Shear modulus, by material and method

### PbF2 (Fm-3m)
| source | value | notes |
|---|---|---|
| r2SCAN meta-GGA | 24.9 GPa | calculated |
| DFT (PBEsol) | 24.12 GPa | calculated |
| PBE0 | 25.1 GPa | calculated |
| HSE06 hybrid DFT | 24.9 GPa | calculated |
| DFT-LDA | 25.33 GPa | calculated |
| experiment | 22.97 GPa | fluorite, 300 K, Hill average of single-crystal elastic constants, ultrasonic pulse |
| experiment | 22.43 GPa | fluorite, single crystal, 298 K, Hill average of single-crystal constants, resonance |
| experiment | 22.7 GPa | β |

### AlB2-type ZrB2
| source | value | notes |
|---|---|---|
| DFT-LDA | 250 GPa | calculated |
| DFT (PBE) | 231 GPa | calculated |
| PBE0 | 258 GPa | calculated |
| HSE06 hybrid DFT | 252 GPa | calculated |
| r2SCAN meta-GGA | 238 GPa | calculated |
| experiment | 221.2 GPa | - |
| experiment | 231.7 GPa | single crystal, 300 K, rectangular parallelepiped resonance |
| experiment | 220 GPa | ceramic |

### tetragonal ZnP2
| source | value | notes |
|---|---|---|
| r2SCAN meta-GGA | 47.5 GPa | calculated |
| r2SCAN+rVV10 | 47 GPa | calculated |
| experiment | 39.3 GPa | single crystal, ultrasonic velocities |

### layered perovskite Sr2RuO4 (I4/mmm)
| source | value | notes |
|---|---|---|
| HSE06 hybrid DFT | 76.4 GPa | calculated |
| r2SCAN+rVV10 | 78.3 GPa | calculated |
| DFT (PBE) | 61.2 GPa | calculated |
| DFT (PBEsol) | 67.9 GPa | calculated |
| PBE0 | 78.1 GPa | calculated |
| experiment | 66.8 GPa | a Voigt average, at room temperature, from the elastic constants, on a single crystal |

### dhcp Pr
| source | value | notes |
|---|---|---|
| r2SCAN meta-GGA | 16 GPa | calculated |
| experiment | 13.5 GPa | α |
| experiment | 12.94 GPa | - |
| experiment | 14.8 GPa | dhcp, 300 K |
| experiment | 14 GPa | 298 K |

### parascandolaite (KMgF3)
| source | value | notes |
|---|---|---|
| SevenNet-0 (machine-learned potential) | 43.22 GPa | calculated |
| DFT (PBE) | 43.16 GPa | calculated |
| experiment | 47 GPa | cubic perovskite |

### NaI (Fm-3m)
| source | value | notes |
|---|---|---|
| r2SCAN meta-GGA | 10.1 GPa | calculated |
| PBE0 | 9.01 GPa | calculated |
| B3LYP | 8.14 GPa | calculated |
| HSE06 hybrid DFT | 8.92 GPa | calculated |
| DFT (PBEsol) | 9.15 GPa | calculated |
| experiment | 8.4 GPa | - |

### zinc-blende GaAs (F-43m)
| source | value | notes |
|---|---|---|
| r2SCAN meta-GGA | 47.68 GPa | calculated |
| HSE06 hybrid DFT | 47.6 GPa | calculated |
| r2SCAN+D3 | 48.5 GPa | calculated |
| PBEsol+D3(BJ) | 44.12 GPa | calculated |
| DFT (PBEsol) | 43.01 GPa | calculated |
| experiment | 46.6 GPa | - |
| experiment | 48.7 GPa | - |
| experiment | 48.8 GPa | zincblende, isotropic polycrystal average |

### KZnF3 fluoroperovskite
| source | value | notes |
|---|---|---|
| DFT (PBE) | 33 GPa | calculated |
| experiment | 39.2 GPa | cubic perovskite, 295 K, Hill average of measured single-crystal elastic constants, ultrasonic pulse |

### olivine Mg2GeO4
| source | value | notes |
|---|---|---|
| r2SCAN meta-GGA | 74 GPa | calculated |
| r2SCAN+U | 74 GPa | calculated |
| r2SCAN+rVV10 | 76 GPa | calculated |
| experiment | 72 GPa | olivine, single crystal, 298 K, isotropic average |

### C54-TiSi2
| source | value | notes |
|---|---|---|
| optB88-vdW | 106 GPa | calculated |
| DFT (PBE) | 112 GPa | calculated |
| DFT-LDA | 124 GPa | calculated |
| DFT (PBEsol) | 120.4 GPa | calculated |
| r2SCAN meta-GGA | 122 GPa | calculated |
| experiment | 115 GPa | - |
| experiment | 116.9 GPa | single crystal, Hill average of Nakamura's measured elastic constants |

### rhombohedral Bi
| source | value | notes |
|---|---|---|
| DFT (PBE) | 11.5 GPa | calculated |
| BLYP | 6.24 GPa | calculated |
| r2SCAN meta-GGA | 13.9 GPa | calculated |
| PBE0 | 16.3 GPa | calculated |
| DFT-LDA | 15.79 GPa | calculated |
| experiment | 11.8 GPa | 291 K |
| experiment | 12.35 GPa | - |
| experiment | 12 GPa | cast |
| experiment | 12.5 GPa | rhombohedral |

### TlCl (Pm-3m)
| source | value | notes |
|---|---|---|
| HSE06 hybrid DFT | 8.47 GPa | calculated |
| PBE0 | 8.87 GPa | calculated |
| DFT (PBEsol) | 11.7 GPa | calculated |
| r2SCAN meta-GGA | 11.2 GPa | calculated |
| DFT-LDA | 14 GPa | calculated |
| experiment | 9.2 GPa | - |
| experiment | 9 GPa | - |

### cubic RbCdF3
| source | value | notes |
|---|---|---|
| LDA+U | 26.58 GPa | calculated |
| SevenNet-0 (machine-learned potential) | 22.15 GPa | calculated |
| r2SCAN meta-GGA | 26 GPa | calculated |
| DFT (PBEsol) | 24.18 GPa | calculated |
| experiment | 25.7 GPa | perovskite (cubic), 298 K, Hill average from single-crystal constants, ultrasonic pulse |

### gray Se
| source | value | notes |
|---|---|---|
| DFT (PBEsol) | 19.78 GPa | calculated |
| DFT (PBE) | 6.4 GPa | calculated |
| PET-MAD-S 1.6 (machine-learned potential) | 4.49 GPa | calculated |
| r2SCAN meta-GGA | 7.74 GPa | calculated |
| DFT-LDA | 26.16 GPa | calculated |
| experiment | 9 GPa | - |

### double perovskite Ca2TiSiO6
| source | value | notes |
|---|---|---|
| r2SCAN meta-GGA | 139 GPa | calculated |
| experiment | 109 GPa | ultrasonic interferometry |